First-principles data

alpha′-gallium sesquisulfide (space group Cc) was studied in DFT-PBE, where its lattice constant a equals 11.45 Å, its lattice constant b equals 6.565 Å, its lattice constant c equals 7.148 Å, its density equals 3.400 g/cm³, its mean distance to the nearest neighbour equals 2.287 Å and its β of the conventional cell equals 121.1 °. Experimentally, Ga2S3 (Cc) has a = 11.117, b = 6.404, c = 7.03 Å (powder, X-ray diffraction, on the paper's own axes) and a density of 3.74 g/cm³ (α, monoclinic). A sheet of BiSbSeTe2 (space group C2/m) (1 layer) was studied in r2SCAN+D3(BJ)-ATM, where its calculated band gap equals 1.02 eV. A nanosheet of CdI2-type hafnium disulphide (2 layers) was studied in HSE06@PBE, where its calculated band gap equals 2.05 eV. In the lab, bulk HfS2 (P-3m1) shows a band gap of 1.96 eV (indirect). Aluminum incorporated on the tin sublattice (AlSn) in SnCu₃ (space group P6₃/mmc) (1 in 6) was studied in PBE+D3(BJ), where its density of states within about 0.4 eV of the Fermi level equals 0.271 states/eV per atom. Within DFT-PBEsol, GaAl₂In₃N₆ (space group P31m) is found to have an energy of formation of -0.49 eV/atom. Within revTPSS, Ti₃TaSi₄ (space group Pmmm) is found to have a density of states within about 0.4 eV of the Fermi level of 0.590 states/eV per atom. Ga₃AlSc₂As₆ (space group P31m) was studied in DFT-PBEsol, where its shear modulus (Hill average) equals 17.59 GPa, its Young's modulus (Hill average) equals 48.31 GPa, its highest zone-centre vibration of the computed cell equals 332.8 cm⁻¹ and its energy of mixing from AlGaAs2 and ScGaAs2 in the P3m1 structure equals 14.36 meV/atom. CaMgSi (calcium magnesium silicide) (space group F4̄3m) was studied in PBE0 (remark: doubtful: it includes the strain energy of another functional's geometry), where its energy of mixing from Mg2Si and Ca2Si in the Fm-3m structure equals -49.95 meV/atom. Lithium incorporated on the gallium sublattice (LiGa) in A15 GaMo₃ (1 in 8) was studied in DFT (r2SCAN), where its substitution energy equals 1.88 eV. The (100) surface of ZrO2 (space group Pca21) (13.1 Å film) was studied in DFT-PBEsol (remark: doubtful: the cells may differ in a second way, such as a distortion that only some of them made, so their differences needn't come from the stated change), where its surface energy equals 1.45 J/m2. In the lab, ZrO2 (monoclinic, P21/c) shows a mean surface energy of 3.4 J/m² (surface enthalpy, anhydrous surface, averaged over facets, calorimetry on nanoparticles). Within PET-OMat-S (machine-learned potential), Zn₃Ge (space group I4/mmm) is found to have a volume of 16.4 Å³/atom. Within DFT (LDA), the (0 0 1) bcc potassium metal surface (7.8 Å film) is found to have a work function of 1.17 eV. Experiment gives K (Im-3m) a work function of 2.3 eV (approximate). the (1 0 0) PbMg surface (space group C2/m) (11.0 Å film) was studied in DFT (LDA), where its calculated band gap equals 0.00 eV. the (1 0 0) Ni₃Nb surface (space group Pmmn) (4.3 Å film) was studied in DFT-PBE, where its mean distance to the nearest neighbour equals 2.453 Å, its distance between the film's outermost nuclei equals 2.147 Å and its shortest distance between two atoms equals 2.446 Å. Within MACE-MPA-0 (machine-learned potential), Si₉C (space group Imm2) (remark: without LO-TO splitting) is found to have a top optical phonon of 522 cm-1. CoScLiH₅ (space group P4/nmm) was studied in DFT-PBE, where its lattice constant a equals 4.511 Å and its lattice constant c equals 6.568 Å. Within SCAN, Al₅Rh₂ (space group P6₃/mmc) is found to have a density of states within about 0.4 eV of the Fermi level of 0.164 states/eV per atom. Zinc incorporated on the indium sublattice (ZnIn) in AlGa₂InO₆ (space group R3) (1 in 4) was studied in RPBE (remark: doubtful: it includes the strain energy of another functional's geometry), where its substitution energy equals 1.71 eV. Neutral interstitial cobalt (Coᵢ) in CoHfSi (space group Imm2) (under -0.75% of biaxial strain in the (110) plane (on the ordered crystal's own axes), 24-atom cell, from the pure elements) was studied in PET-OMat-S (machine-learned potential), where its defect formation energy equals -1.76 eV. Within DFT-PBE, Lu2TaNbO8 (space group P2) (remark: doubtful) is found to have a mean electron mass of 2.62 m_e. Al₂CuCo (space group P4/mmm) was studied in PW91, where its net moment equals 0.09 μB/atom. Within MACE-MPA-0 (machine-learned potential), the (0 1 0) face of NiSi (nickel monosilicide) (space group Pmmn) (13.1 Å film) (remark: doubtful) is found to have a surface energy of 1.66 J/m2. Within PET-OMAD-S (machine-learned potential), neutral antisite zirconium on the hafnium sublattice (ZrHf) (site 2 of 2) in Zr₂Hf₃N₅ (space group Immm) (30-atom cell, from the pure elements) is found to have a defect formation energy of -0.13 eV. Within DFT (LDA), the (0 1 0) TiZrSi₂ surface (space group Pmc2₁) (15.3 Å film) is found to have a density of states within about 0.2 eV of the Fermi level of 0.612 states/eV per atom. Within DFT-PBE, the (1 0 0) Ru₂Sb₂TeS surface (space group P2₁) (11.9 Å film) is found to have a mean distance to the nearest neighbour of 2.482 Å, a distance between the film's outermost nuclei of 10.24 Å and a shortest distance between two atoms of 2.258 Å. A neutral sulfur vacancy (VS) in InRbS₂ (space group I4/mcm) (32-atom cell, from the pure elements) was studied in DFT-PBEsol, where its defect formation energy equals 2.45 eV. Within PBE0@PBE, nitrogen incorporated on the oxygen sublattice (NO) (next to 2 Hf) in ZrHfBa₂O₆ (space group P4/mmm) (1 in 18) is found to have a calculated gap between filled and empty levels of 2.645 eV, a net spin moment of the cell of 1 μB and a largest spin moment on one atom of 0.253 μB. Arsenic incorporated on the sulfur sublattice (AsS) (next to 3 In) in GaInSSe (space group P3m1) (1 in 8) was studied in revPBE+D3(BJ) (remark: doubtful: the moment doesn't fit the electron count, so bands are partly filled on this k-mesh), where its calculated widest gap near the Fermi level equals 0.367 eV and its calculated gap between filled and empty levels equals 0.000 eV. Within PBE+D3(BJ), a nanosheet of ReW₂S₆ (space group Cm) (1 layer) is found to have a density of states within about 0.2 eV of the Fermi level of 0.513 states/eV per atom. Iron incorporated on the tin sublattice (FeSn) in PtSnSe₄ (space group P3̄m1) (1 in 4) was studied in PET-OMat-S (machine-learned potential) (remark: doubtful: it includes the strain energy of another functional's geometry), where its substitution energy equals 0.39 eV. Within PBE+D3(BJ), SnInAg (space group Cm) (remark: doubtful) is found to have a mean Fermi velocity of 10.13 10⁵ m/s. Within r2SCAN+rVV10, Sb₂STe₂ (space group R3m) is found to have a hole mass (harmonic mean over directions) of 0.121 m_e.